r2SCAN predicts that Sc2In3AlN6 [Fmmm] (Fmmm order with 67% unlike pairs) has a density ρ of 6.479 g/cc, an average nearest-neighbour interatomic distance of 2.191 Å, a lattice parameter along the a axis of 6.423 Å, a unit cell dimension b of 9.037 Å and a lattice constant c of 19.27 Å.
PBE predicts that cubic perovskite potassium trifluoronickelate [Pm-3m] (+0.75% biaxial strain in the (001) plane) (remark: not the ground state; without LO-TO splitting) has a highest Γ-point phonon frequency of 382 cm^-1. Measurements on unstrained KNiF3 (cubic perovskite, Pm-3m) find a highest zone-centre phonon of 446 cm⁻¹ (infrared-active stretching mode, infrared spectroscopy).
PBEsol gives half-Heusler YPdBi [F-43m] a cell volume per atom of 24.2 Å^3/atom.
LDA predicts that Li2TaSe2 [P-4m2] has a mean density of states in a window of roughly ±0.2 eV centred on E_F of 0.768 states/eV per atom.
PET-OMat-S (machine-learned potential) gives MnFePd6 [P4/mmm] (+1.5% biaxial strain in the (001) plane, other dimensions held) a strain energy of 6.512 meV/atom and a half-trace of the in-plane stress tensor (compression negative) of 4.508 GPa.
r2SCAN gives Ca2Mn2Bi6O13 [Pm] a magnetic moment of 0.00 μB/atom.
MACE-MPA-0 (machine-learned potential) predicts that RbLiTa2O6 [R32] has an E_form of -2.71 eV per atom.
MACE-MPA-0 (machine-learned potential) predicts that Fe2BSb [P2_1] has a bulk elastic modulus of 108 GPa.
SevenNet-l3i5 (machine-learned potential) predicts that TiMoCN [P3m1] (-0.5% uniaxial strain along [0001]) has a strain energy of 0.395 meV/atom and a uniaxial stress σ (positive in tension) of -2.429 GPa.
PBEsol predicts that Al2PAs [P3m1] has an average high-frequency dielectric constant of 8.828.
Stillinger-Weber (force field) gives CdHgSSe [R3m] (at 2 GPa) a cell volume per atom of 25.6 Å^3/atom.
PET-OMAD-S (machine-learned potential) predicts that Zn4SeTe3 [P3m1] has a lowest zone-centre optic mode frequency (negative when imaginary) of 33.76 cm^-1.
PBEsol gives ZnC2Se2 [Pc] (+2.4% biaxial strain in the (010) plane) a lattice parameter along the a axis of 5.356 Å, a unit cell dimension b of 4.334 Å, a lattice constant c of 7.005 Å, a density ρ of 5.287 g/cc, an average nearest-neighbour interatomic distance of 1.813 Å and a minimum first-shell distance around Zn of 2.110 Å.
HSE06@PBE predicts that BN [P-6m2] (+1.5% uniaxial strain along [11-20]) has a calculated minimum vertical band gap of 5.779 eV. When BN (hexagonal layered, P63/mmc) is measured, the smallest direct gap is 6.36 eV (film, 300 K, photocurrent excitation spectroscopy).
PBEsol predicts that InScO3 [P3m1] has an E_form of -2.54 eV per atom.
WC gives BaCoSO [Cmcm] (+2% biaxial strain in the (100) plane) a magnetic moment of 0.75 μB/atom.
PBE0@PBE gives LiBiCl6 [R-3] a calculated electronic band gap of 2.45 eV.
EAM (force field) predicts that TiMoAl4 [Amm2] (remark: doubtful: it relaxed to a cell whose proportions differ from the given one's by over 8%) has an isotropic shear modulus μ (Hill approximation) of 18.73 GPa and a Hill-averaged Young's modulus of 50.07 GPa.
r2SCAN gives LiBr [Fm-3m] (on the lattice of LiCl) a calculated electronic band gap of 6.52 eV. In the lab, unstrained LiBr (rock salt, Fm-3m) shows a band gap of 7.6 eV (mostly low-temperature values).
LDA predicts that NbMo2PtS8 [P-6m2] has a cell volume per atom of 17.3 Å^3/atom.
PET-OMat-S (machine-learned potential) predicts that InAl2Sb2As [P3m1] has an E_form of -0.18 eV per atom.
PBE+D3(BJ) gives AlBNSb [Pmm2] a cell volume per atom of 15.6 Å^3/atom.
LDA predicts that Pb2ZrNbO6 [P4/mmm] (at 4 GPa) has a cell volume per atom of 13.2 Å^3/atom.
PBE+D3(BJ) gives AuGaSeTe [P3m1] a cell volume per atom of 27.6 Å^3/atom.
PBE gives SrPbF4 [R-3m] a CBM effective mass of 0.62 m_0.
r2SCAN predicts that NaAgHgTe2 [P-4m2] (remark: doubtful: the gap is so narrow that the bands may be crossed or inverted) has a calculated minimum vertical band gap of 0.066 eV.
LDA predicts that nickel [Fm-3m] (started as Fmmm) has a magnetic moment of 0.65 μB/atom. Experimentally, it has a saturation moment per atom of 0.616 μB.
r2SCAN gives tin(IV) oxide [Fd-3m] a CBM effective mass of 0.28 m_0. Experiment gives SnO2 (P42/mnm) an electron mass of 0.3 m_e (density-of-states).
r2SCAN+rVV10 gives θ-dinickel silicide a mean density of states in a window of roughly ±0.2 eV centred on E_F of 0.546 states/eV per atom.
LDA predicts that Bi2Sb4Se2Te7 [C2/m] (+0.8% uniaxial strain along [010]) has a strain energy of 0.331 meV/atom and a uniaxial stress σ (positive in tension) of 0.437 GPa.
PBEsol gives MnFeCo2Ni4 [Pmm2] (+1% uniaxial strain along [001], other dimensions held) an average nearest-neighbour interatomic distance of 2.457 Å, a minimum first-shell distance around Co of 2.454 Å and a longest Co–X distance (X = first-shell neighbor) of 2.498 Å.
LDA predicts that Fe5Co3B4 [Cm] (remark: doubtful) has a magnetic moment of 0.79 μB/atom.